Calculated properties

Measurements on HgS (F-43m) find an optical gap of 0.54 eV (film, absorption edge from transmission and reflection). DFT-HSE06 gives O substituting for S in beta-HgS in F-43m (3.7% O) a calculated width of the largest electronic gap close to EF of 0.337 eV and a calculated gap between the highest occupied and lowest unoccupied levels of 0.337 eV.
PET-MAD-S 1.6 (machine-learned potential) predicts that rhombohedral Hf3Ti4C7 in R-3m, no. 166 has a Hill shear modulus of 178.3 GPa, a Hill-averaged Young's modulus of 424.0 GPa, a C11 of 468.8 GPa, a C12 of 115.6 GPa, a C13 of 107.1 GPa and a C33 of 447.3 GPa.
DFT-PBEsol predicts that the (010) surface plane of monoclinic ZrTe2 in C2/m, no. 12 (t_film = 5.8 Å) has a surface energy of 1.0 J/m^2.
BEEF-vdW predicts that a neutral vacancy on the B sublattice (site 2 of 2) in tetragonal NpB6 in P4/mmm, no. 123 (28-atom simulation cell, B-rich chemical potentials) (remark: doubtful: it includes the strain energy of another functional's geometry) has an energy of formation of 2.2 eV.
In experiments on undoped TiS3 (P21/m), the band gap is 1.0 eV. MS1 gives a Sr atom occupying a Ti lattice site in monoclinic TiS3 in P21/m, no. 11 (site fraction 1/8) a calculated width of the largest electronic gap close to EF of 0.520 eV and a calculated gap between the highest occupied and lowest unoccupied levels of 0.520 eV.
DFT-HSE06 gives monoclinic Al3B2P4As in Cm, no. 8 (remark: doubtful) a directional harmonic mean hole mass ⟨1/mh*⟩⁻¹ of 0.339 m0.
DFT-PBEsol gives a neutral Zr-on-Sc antisite in ScHfZr6 in Amm2 (32-atom cell, from the pure elements) an energy of formation of 0.1 eV.
HSE12s predicts that trigonal LiZrMn2Se6 in P-3m1, no. 164 has a highest spin moment of any atom of 4.251 Bohr magnetons.